Task: estimate the MACE-MPA-0+D3(BJ) (machine-learned potential) result for K2O8IBr (I-4m2).
Answer: ΔHf -0.82 eV per atom

Q: What does PET-OMat-S (machine-learned potential) give for Fe12Pt3Co (P4/mmm)?
A: The ΔHf is -0.06 eV per atom.

Q: What does LDA (VWN) give for GaLiRu4Ge2 (P4/mmm)?
A: The near-Fermi-level density of states (DOS, window half-width ≈ 0.2 eV) is 0.865 states/eV per atom.

Task: estimate the r2SCAN+D3(BJ) result for CH4N2Se (Pmc21) (+5.4% shear strain between [100] and [001]).
Answer: strain-induced change in total energy 0.123 meV atom⁻¹ and tangential stress 0.058 GPa

Task: estimate the HSE06 result for SnLiRbF6 (P312).
Answer: computed band-gap energy 7.94 eV

Task: estimate the r²SCAN result for IrPd3Ge4 (C2/m) (cell parameters taken from Co3IrGe4).
Answer: near-Fermi-level density of states (DOS, window half-width ≈ 0.2 eV) 0.300 states/eV per atom

Q: What does LDA give for Al4In2PSb5 (P3m1) (cell parameters taken from In2Ga4PSb5)?
A: The computed band-gap energy is 0.00 eV.

Task: estimate the HSE06 result for SrLi2GeSe4 (I-42m).
Answer: ΔHf -1.27 eV per atom

Q: What does r²SCAN give for Zn3V (P63/mmc)?
A: The near-Fermi-level density of states (DOS, window half-width ≈ 0.2 eV) is 0.815 states/eV per atom and the highest spin moment of any atom is 2.041 μB.

Q: What does MACE-MPA-0 (machine-learned potential) give for SnZrCa2PN3 (Pm)?
A: The cell volume per atom is 15.7 Å3/atom.

Q: What does r2SCAN+D3(BJ) give for SnHfS4 (C2/m)?
A: The cell volume per atom is 22.8 Å3/atom.

Task: estimate the PET-OMat-S (machine-learned potential) result for Ge3Si4C3 (R3m).
Answer: ΔHf 0.43 eV per atom

Task: estimate the r²SCAN result for Ag2Cs4PAs (Amm2) (under biaxial strain of +0.8% in the (100) plane).
Answer: cell volume per atom 36.4 Å3/atom

Task: estimate the GGA-PBEsol result for Au5AgP (P4/mmm).
Answer: incompressibility 140 GPa

Task: estimate the r2SCANh result for HfAg2SeO6 (Fm-3m) (cell parameters taken from Ag2HfTeO6).
Answer: computed minimum direct band gap 2.160 eV

Task: estimate the GGA-PBEsol result for Ga2Te5 (digallium pentatelluride) (I4/m) (+3% axial strain in the [100] direction).
Answer: cell volume per atom 30.9 Å3/atom

Q: What does r2SCAN+rVV10 give for PbSrGeSe4 (Ama2)?
A: The strong-absorption onset (α = 10 μm⁻¹) is 2.372 eV, the reflectance R at λ = 589 nm is 30.97 %, the real refractive index (589 nm) is 3.503, the k (589 nm) is 0.145, the real refractive index (193 nm) is 1.811 and the k (193 nm) is 2.013.

Q: What does LDA give for ScYCs2S4 (P-3m1)?
A: The computed band-gap energy is 1.73 eV.

Q: What does r²SCAN give for SnAuAg2 (P3m1) (cell parameters taken from Ag2CuSn) (remark: doubtful)?
A: The average Fermi velocity is 9.924 10⁵ m/s.

Q: What does SevenNet-0 (machine-learned potential) give for SiSe2 (Pa-3) (remark: doubtful: it includes the strain energy of another functional's geometry)?
A: The ΔHf is 0.05 eV per atom.
Measurements on SiSe2 (Ibam) find a formation enthalpy of -180 kJ/mol (298 K, thermochemical tables).

Q: What does GGA-PBEsol give for Ni7Pt (Cmmm) (+2.4% (001) biaxial strain, out-of-plane dimension fixed)?
A: The near-Fermi-level density of states (DOS, window half-width ≈ 0.2 eV) is 1.685 states/eV per atom, the spin polarization near the Fermi level is -78.46 %, the highest spin moment of any atom is 0.677 μB and the mean in-plane stress σ∥ (positive = tensile) is 10.68 GPa.

Q: What does r²SCAN give for HgSnPbSe3 (P21/m)?
A: The ΔHf is -0.37 eV per atom.

Task: estimate the LDA result for ordered Ge0.75Si0.25C (Pm).
Answer: near-Fermi-level density of states (DOS, window half-width ≈ 0.2 eV) 0.221 states/eV per atom

Q: What does PET-OMat-S (machine-learned potential) give for GdKTe4 (P4/nbm)?
A: The cell volume per atom is 35.5 Å3/atom.
In the lab, GdKTe4 (P4/nbm) shows a volume of 33.85 Å³/atom (diffraction).